compound	symmetry	theory	bulk modulus B [GPa]	experiment
ordered Cs₀.₅K₀.₅Au	P4/mmm, tetragonal	GGA-PBE	13	-
ordered ZnGa₀.₅In₁.₅O₄	R-3m, rhombohedral	MACE-MPA-0 (machine-learned potential)	139	-
Fe₂Pt₃Pd₃	P4mm, tetragonal	PET-OMat-S (machine-learned potential)	172	-
zinc-blende AlP	-	GFN1-xTB (tight binding)	69	bulk modulus 95 GPa
ordered Ta₀.₅Nb₀.₅N	P3m1, trigonal	PET-MAD-S 1.6 (machine-learned potential)	239	-
rock-salt InN	Fm-3m	GFN1-xTB (tight binding)	127	bulk modulus 170 GPa
Ru₂PtNiSi₄	Pm, monoclinic	SevenNet-0 (machine-learned potential)	161	-
PtPdTe₂Se₂	Pm, monoclinic	MACE-MPA-0 (machine-learned potential)	55	-
W₂MoO₉	Cmmm, orthorhombic	PET-OMat-S (machine-learned potential)	164	-
LiInSeTe	P3m1	MACE-MPA-0 (machine-learned potential)	32	-
ordered In₀.₅Ga₀.₅P₀.₅Sb₀.₅	R3m, rhombohedral	GGA-PBE	51	-
SnHfO4	Cmmm	GGA-PBEsol	209	-
rock-salt SrTe	-	GGA-PBEsol	36	bulk modulus 40 GPa
ZrW₂MoN₄	P3m1, trigonal	PET-OMAD-S (machine-learned potential)	323	-
ordered Sn₀.₂₅Si₀.₇₅O₂	Immm, orthorhombic	GGA-PBEsol	256	-
ZnO	F-43m	r²SCAN	149	ZnO (wurtzite, P63mc): bulk modulus 142.6 GPa
ScAlO₃	R3c, rhombohedral	r2SCAN+D3(BJ)-ATM	198	ScAlO3 (orthorhombic perovskite, Pnma): bulk modulus 218 GPa (298 K)
Ru₂CoCuAl₂	P4/mmm, tetragonal	SevenNet-0 (machine-learned potential)	212	-
NaSr₂O₆Br	Fm-3m, cubic	MACE-MPA-0 (machine-learned potential)	92	-
Ti4O7Te	Pmm2	MACE-MPA-0 (machine-learned potential)	63	-
SrRuO₂S	P4/mmm, tetragonal	MACE-MPA-0 (machine-learned potential)	94	-
HfW₅N₆	P-6m2, hexagonal	GGA-PBEsol	368	-
NbMo₃N₄	P-6m2, hexagonal	PET-MAD-S 1.6 (machine-learned potential)	264	-
BaAg2Se2	I4/mmm	LDA	66	-